Computed values

RbBi₂ [Fd3̄m, no. 227] by revPBE => V/N 40.3 Å³/atom
Ag₃BiSe₃ [R3c, no. 161] by PET-OMat-S+D3(BJ) (machine-learned potential) => lowest optical-branch frequency at the BZ center (negative for an imaginary mode) 16.79 1/cm
InGaAlSb₃ [P3m1, no. 156] by MACE-MPA-0+D3(BJ) (machine-learned potential) => heat of formation -0.07 eV atom⁻¹
rutile SnO2 [P42/mnm], +1% biaxial strain in the (001) plane by DFT-PBE => lowest optical-branch frequency at the BZ center (negative for an imaginary mode) 89.26 1/cm
AlB₅N₃P₃ [Amm2, no. 38], pressure: 6 GPa by GFN1-xTB (tight binding) => mean density of states in a window of roughly ±0.4 eV centred on EF 0.234 states/eV per atom
CoCu [R-3m] by EAM (force field) => shear modulus (VRH average) 61.05 GPa, Hill Young's modulus EH 159.9 GPa, energy per atom referenced to the Cmmm structure -42.78 meV atom⁻¹, νH 0.310, aggregate compressional wave velocity VP 4.995 km s⁻¹, isotropic aggregate VS 2.621 km s⁻¹
BaPbZr₂O₆ [Pmm2, no. 25] by DFT (LDA) => heat of formation -3.27 eV atom⁻¹
wurtzite SiGe [P6₃mc, no. 186] by PBE0 => calculated energy gap 1.64 eV; vs measured: Si0.5Ge0.5 (alloy, amorphous): optical gap 1.45 eV (film, hydrogenated a-Si,Ge:H, about 50 at.% Ge, glow discharge, Tauc plot)
bromellite (BeO), uniaxially strained by +1.5% along [0001] by Tersoff (force field) => E_strained − E_unstrained 2.488 meV atom⁻¹, uniaxial stress σ (positive in tension) 7.125 GPa
CsCl-type CoHf by DFT-PBE => V/N 15.9 Å³/atom; vs measured: volume 15.84 Å³/atom (diffraction)
Al₅P₄Bi [I4̄, no. 82] by TPSS => V/N 22.5 Å³/atom
MgZn₅S₆ [Cm, no. 8] by DFT-PBE => calculated energy gap 2.20 eV